Experiment gives Co2FeGa (Fm-3m) a band gap of 0 eV (metallic, no gap).
Q: What does r2SCAN+DMFT at 600 K with a fixed double counting give for full-Heusler Co2FeGa (double counting: fixed, kelvin: 600, wavelength: 633)?
A: The calculated paramagnetic-state gap in the dynamical mean-field theory calculation of optical properties is 0.0 eV, the reflectance at a wavelength of 633 nm from dynamical mean-field theory is 61 %, the absorption coefficient at a wavelength of 633 nm from dynamical mean-field theory is 74.6 per μm, the optical spectral weight ratio SW_DMFT/SW_band (0.5 eV cutoff) is 55 %, the α_sol (flat metal surface, DMFT) is 38 % and the visible light transmittance of a 10 nm metal film (DMFT) is 24 %.

Task: estimate the r2SCAN+DMFT at 600 K with no U on the anions result for inverse trirutile Cr2WO6 (double counting: following, kelvin: 600, wavelength: 633).
Answer: calculated paramagnetic-state gap in the dynamical mean-field theory calculation of optical properties 1.2 eV